Computed values

hexagonal CoAg (P6̄m2) by LDA -> volume 13 A^3/atom
AuCuSn2 (P-3m1) by PBE -> volume 22 A^3/atom
B2 CoFe by PBE -> volume 12 A^3/atom; vs expt.: volume 11.66 Å³/atom (diffraction)
Zn6Se2STe3 (P31m) by r²SCAN+SOC -> volume 25 A^3/atom
cubic Y₂ZnCu (Fm3̄m) by PBE -> volume 22 A^3/atom
trigonal SrCd₂Sb₂ (P3̄m1) by PET-OMat-S (machine-learned potential) -> volume 32 A^3/atom; vs expt.: volume 30.04 Å³/atom (diffraction)
cubic K₃Sb by LDA -> volume 34 A^3/atom; vs expt.: volume 38.29 Å³/atom (diffraction)
monoclinic PdNiGe₂ (P2₁/m) by PET-OMat-S (machine-learned potential) -> volume 15 A^3/atom
tetragonal InGaTe₅ (I4̄) by PET-MAD-S 1.6 (machine-learned potential) -> volume 34 A^3/atom
rhombohedral Ni₂Cu₃ (R3̄m) by PBE -> volume 11 A^3/atom
monoclinic Ti₃AlCrN₅ (Cm) by PBEsol -> volume 9 A^3/atom
tetragonal ordered KTa₀.₅Nb₀.₅O₃ (P4/mmm) by r2SCAN -> volume 13 A^3/atom
orthorhombic Fe₃Co (Cmmm) by EAM (force field) -> volume 12 A^3/atom
Cu3PAs (Pmm2) by PBEsol -> volume 16 A^3/atom
orthorhombic In₂O₃ (Pbcn) by PBE -> volume 13 A^3/atom; vs expt.: In2O3 (R-3c): volume 12.61 Å³/atom (diffraction)
Cu (Fm-3m) by LDA -> volume 11 A^3/atom; vs expt.: volume 11.81 Å³/atom (diffraction)
trigonal AlGa₅P₆ (P31m) by GFN1-xTB (tight binding) -> volume 22 A^3/atom
cubic ordered Si₀.₃₇₅Ge₀.₆₂₅ (P4̄3m) by PBE -> volume 23 A^3/atom
tetragonal ordered Ba₀.₂₅Sr₀.₇₅SnO₃ (P4̄2m) by PBE -> volume 14 A^3/atom
rock-salt HfN (Fm-3m) by RPBE -> volume 12 A^3/atom; vs expt.: volume 11.53 Å³/atom (diffraction)
Au2CuSn (P4mm) by PBEsol -> volume 17 A^3/atom
AlN (Fm-3m) by LDA -> volume 8 A^3/atom; vs expt.: AlN (P63mc): volume 10.43 Å³/atom (diffraction)
omega-phase Ti by PET-OMat-S (machine-learned potential) -> volume 17 A^3/atom; vs expt.: Ti (P63/mmc): volume 17.66 Å³/atom (diffraction)
paraelectric LiTaO₃ by PBE -> volume 11 A^3/atom; vs expt.: LiTaO3 (R3c): volume 10.56 Å³/atom (diffraction)
orthorhombic ordered Cd₀.₅Zn₀.₅O (Pmc2₁) by SevenNet-0 (machine-learned potential) -> volume 15 A^3/atom
Ni2SiGe (Pmc21) by PET-OMat-S (machine-learned potential) -> volume 13 A^3/atom
TiNbGe4 (F222) by MACE-MPA-0 (machine-learned potential) -> volume 16 A^3/atom
Ga3SbS4 (I4/mmm) by MACE-MPA-0 (machine-learned potential) -> volume 21 A^3/atom
monoclinic S (C2) by optB88-vdW -> volume 24 A^3/atom; vs expt.: S (Fddd): volume 25.32 Å³/atom (diffraction)
hexagonal InGaO3 (P63/mmc) by SevenNet-l3i5 (machine-learned potential) -> volume 12 A^3/atom; vs expt.: volume 11.42 Å³/atom (diffraction)
rhombohedral ordered AlP₀.₅As₀.₅ (R3m) by SevenNet-l3i5 (machine-learned potential) -> volume 22 A^3/atom
tetragonal PbB₂C₂ (I4/mcm) by optB88-vdW -> volume 12 A^3/atom